First-principles data

PBEsol gives a Zn dopant on a Cd site (site 2 of 3) in ordered Mg0.125Cd0.875O [P3m1] (sublattice concentration 1/21) a substitution energy of -0.73 eV.
HSE06 gives the (100) surface of Ba2CdSb2 [Cmc2_1] (t_film = 9.7 Å) a calculated bandgap of 1.10 eV.
PBEsol gives a neutral As-on-In antisite in Sr2InAs2 [Cc] (30-atom cell, from the pure elements) a defect formation enthalpy ΔHf of 0.22 eV.
r2SCAN gives a Sn dopant on an In site (site 4 of 4) in ordered In0.8Al0.2As0.2Sb0.8 [P1] (sublattice concentration 1/12) a calculated electronic gap between occupied and empty levels of 0.000 eV.
r2SCAN gives a P dopant on a C site (next to 6 W) in Hf2W2C3Si [P6_3/mmc] (16.7% P substitution) a density of states within about 0.4 eV of the Fermi energy of 0.362 states/eV per atom.
PET-MAD-S 1.6 (machine-learned potential) gives an Ir dopant on a Pt site (next to 12 Pt) in RhPt4 [R-3m] (sublattice concentration 1/28) a substitution energy of 0.29 eV.
optB88-vdW gives Ca4Zr3TaN8 [R-3m] a density of states within about 0.4 eV of the Fermi energy of 0.133 states/eV per atom.
PBEsol+DMFT predicts that the (110) surface of η-Mn3N2 (t_film = 4.0 Å) (remark: not the ground state) has a maximum long-time d-shell magnetic moment in the paramagnetic phase of 4.508 Bohr magnetons and a maximum equal-time d-shell moment of 4.566 Bohr magnetons.
r²SCAN+D3(BJ) predicts that a Ba dopant on a Sr site (5-fold site) in Sr5O4 [I4/m] (sublattice concentration 1/20) has a substitution energy of 0.57 eV.
r²SCAN+D3(BJ) predicts that a neutral V vacancy in a sheet of VPO5 (28-atom cell) has a M_tot per cell of 1 Bohr magnetons and a largest on-site spin moment of 0.340 Bohr magnetons.
HISS gives the (100) surface of ZnAs2 [P4_32_12] (t_film = 8.0 Å) a calculated direct gap Eg,dir of 1.161 eV. In the lab, bulk ZnAs2 (monoclinic, P21/c) shows a band gap of 1.05 eV (exciton optical spectroscopy).
PBEsol gives Ge substituting for P (site 5 of 6) in InGa4BP6 [P3m1] (1 in 24) a substitution energy of 1.58 eV.